First-principles data

According to DFT (PBEsol), magnesium orthovanadate in No. 64 has a lowest optical phonon frequency at Γ (imaginary shown as negative) of 136.2 cm⁻¹, an average high-frequency dielectric constant of 3.798 and an isotropically averaged refractive index n(λ → ∞) of 1.949.
According to DFT (PBEsol), GaSb2BAs4 in No. 156 (remark: without LO-TO splitting) has a highest-frequency Γ mode without LO–TO splitting of 558 cm⁻¹.
At the DFT (LDA) level, Sn2SiGeO8 in I-4m2 shows a lowest optical phonon frequency at Γ (imaginary shown as negative) of 47.00 cm⁻¹.
According to RS-DDH+SOC, the strontium bismuth oxide SrBi2O4 in No. 12 has a calculated minimum direct band gap of 4.151 eV.
According to PET-OMat-S (machine-learned potential), molybdenum tetraphosphide in No. 12 has a V/N of 16 Å3/atom.
At the DFT (r2SCAN) level, the sodium lithium tin oxide NaLiSnO3 in No. 5 shows a maximum phonon frequency at Γ (simulation cell) of 701.3 cm⁻¹.
According to DFT (PBEsol), Cr3Si-type PtTi3 (-1% biaxial strain in the (111) plane) has a V/N of 15 Å3/atom. Experiment gives unstrained PtTi3 (Pm-3n) a volume of 15.91 Å³/atom (diffraction).
According to r2SCAN+rVV10, the barium indium lead oxide BaIn2PbO6 in No. 148 has an average electron effective mass of 0.36 m₀.
According to B3LYP, InSbGeTe4 in No. 160 has a calculated VBM–CBM gap of 0.8 eV.
At the hybrid DFT (HSE06) level, EuOH in No. 166 (-4.5% biaxial strain in the (0001) plane) shows a calculated VBM–CBM gap of 2.5 eV.
According to r2SCAN+D3(BJ), beta-gallium(III) nitride (-1% biaxial strain in the (110) plane) has a calculated VBM–CBM gap of 2.2 eV. As measured, unstrained GaN (zincblende, F-43m) has a band gap of 3.3 eV (0 K).
According to WC, MgZrAuPd in F-43m has a lowest optical phonon frequency at Γ (imaginary shown as negative) of 83.59 cm⁻¹.